DFT results

Within DFT-LDA, Al2 In1 N2 Sb1 [P3m1, no. 156] is found to have a mean atomic volume of 16.8 Å³ per atom. Se2 Te4 V3 [P3m1, no. 156] (at the lattice parameters of Mo3Se2Te4) was studied in SCAN, where its total magnetic moment per atom equals 0.35 μB/atom. Within HSE06 hybrid DFT, MoAs2 [Cmc21] (+2% biaxial strain in the (001) plane, other dimensions held) is found to have a density of states within about 0.2 eV of the Fermi energy of 0.103 states/eV per atom. Within DFT (PBEsol), Hf1 Se6 Sn1 Zr1 [P3m1, no. 156] is found to have a formation energy per atom of -0.76 eV atom⁻¹. Cs2 Hf1 O3 [P2_1/c, no. 14] was studied in DFT (PBEsol), where its calculated minimum vertical band gap equals 3.136 eV. Within WC, B2 N1 P1 [Pmn2_1, no. 31] is found to have a mean atomic volume of 8.6 Å³ per atom. La5 O12 Si2 [C2/m, no. 12] was studied in SevenNet-0 (machine-learned potential) (remark: without LO-TO splitting), where its maximum zone-center phonon frequency (no LO-TO splitting) equals 653 1/cm. Within r2SCAN meta-GGA, Cu8 Ga1 [I4/mmm, no. 139] (uniaxial [001] strain of +2%) is found to have an average transverse strain of -0.834 %. Within DFT-LDA, Nb1 S1 Se7 W3 [P3m1, no. 156] is found to have a density of states within about 0.4 eV of the Fermi energy of 0.223 states/eV per atom. K2 O4 P1 Tl1 [Imm2, no. 44] was studied in DFT (PBEsol), where its formation energy per atom equals -2.02 eV atom⁻¹. Within PET-MAD-S 1.6 (machine-learned potential), Au4 Pd3 Ti2 [C2/m, no. 12] is found to have a bulk modulus K of 150 GPa. Within mBEEF, Fe3 Nb1 Ta2 [P4/mmm, no. 123] is found to have a total magnetic moment per atom of 0.52 μB/atom. Experimentally, unstrained TiO2 (anatase, I41/amd) has a smallest direct gap of 3.98 eV (experiment quoted from earlier work). Within PBE0, anatase TiO2 [I4_1/amd, no. 141] ((001)-plane biaxial strain: -2%) is found to have a calculated minimum vertical band gap of 4.967 eV. Within HSE06+BSE, F6 Hf1 Li2 [P312, no. 149] is found to have an Eb^exc of the direct-exciton ground state of 3.005 eV, a lowest optically allowed excitonic transition energy of 6.980 eV and a refractive index at λ = 589 nm from the Bethe–Salpeter equation of 1.543. Within SOGGA11, ordered GaAs0.125P0.375Sb0.5 [C2, no. 5] is found to have a harmonic average of the effective mass of holes over crystal directions of 0.142 mₑ. Ag2 Cd3 P4 Zn2 [P-3m1, no. 164] was studied in HSE06 hybrid DFT, where its density of states within about 0.4 eV of the Fermi energy equals 0.163 states/eV per atom. WCr2PtC [P4/mmm] was studied in HISS, where its mean atomic volume equals 12.9 Å³ per atom. Co1 Fe1 Ni2 [Pmm2, no. 25] (+0.75% [001]/[100] shear strain) was studied in vdW-DF-C09, where its density of states within about 0.2 eV of the Fermi energy equals 0.736 states/eV per atom, its spin polarization P close to the Fermi level equals -52.88 % and its maximum atom-resolved spin moment equals 2.654 μB. Al1 Ga2 N4 Y1 [I-4, no. 82] was studied in SevenNet-l3i5 (machine-learned potential), where its G_Hill equals 56.00 GPa, its E_VRH equals 149.3 GPa, its second-order elastic constant C11 equals 207.1 GPa, its second-order elastic constant C12 equals 125.0 GPa, its second-order elastic constant C13 equals 129.0 GPa and its second-order elastic constant C33 equals 171.0 GPa. ordered YP0.25As0.25Sb0.5 [P2/m, no. 10] was studied in PET-OMAD-S (machine-learned potential) (remark: without LO-TO splitting), where its maximum zone-center phonon frequency (no LO-TO splitting) equals 256 1/cm. Ge2C3 [C2/m] (on the lattice of Si2C3) was studied in r2SCAN meta-GGA, where its harmonic average of the effective mass of holes over crystal directions equals 0.284 mₑ and its optical transition energy (median) equals 6.354 eV. Within DFT (PBEsol), ordered In0.5Ga0.5Bi [Pmm2, no. 25] is found to have a mean atomic volume of 34.6 Å³ per atom. Fe2 Hf1 In1 [P4/mmm, no. 123] (at the lattice parameters of TiFe2In) was studied in DFT (PBEsol), where its atomic orbital magnetic moment (most magnetic element) equals 0.024 μB. Within rev-vdW-DF2, Ge1 S7 Sb4 [P-3m1, no. 164] ((0001) biaxial strain, ε∥ = +1.5%, ε⊥ = 0) is found to have an E_strain of 3.863 meV/atom and an average in-plane stress (tensile positive) of 1.807 GPa. Nb1 Se6 Te2 Zr3 [P3m1, no. 156] (at the lattice parameters of NbMo3Se6Te2) was studied in OFR2, where its density of states within about 0.4 eV of the Fermi energy equals 0.730 states/eV per atom. Within r2SCAN meta-GGA, Nb2MoReSe8 [P3m1] (-3% biaxial strain in the (0001) plane, other dimensions held) is found to have a density of states within about 0.4 eV of the Fermi energy of 0.545 states/eV per atom. Al7 Pt5 Rh2 [Cmmm, no. 65] was studied in DFT (PBEsol), where its formation energy per atom equals -0.96 eV atom⁻¹. Within DFT (PBEsol), PbSbAsO6 [P312] is found to have an effective mass of electrons of 0.36 mₑ. SnPb7Se4Te4 [Pm] (-2.4% biaxial strain in the (010) plane, other dimensions held) was studied in HSE06 hybrid DFT, where its calculated minimum vertical band gap equals 0.519 eV. H3 K1 Pt1 [P6_3/mmc, no. 194] was studied in PET-OMat-S (machine-learned potential), where its formation energy per atom equals -0.25 eV atom⁻¹. Within DFT (PBEsol), ScGaAl2O6 [P-3m1] (on the lattice of ScInAl2O6) is found to have an average distance from each atom to its closest neighbor of 1.942 Å and an average distance from the Ga site to its 6 nearest neighbors of 2.106 Å. In6 S3 Se2 Te1 [P3m1, no. 156] was studied in r²SCAN+D4, where its formation energy per atom equals -0.65 eV atom⁻¹.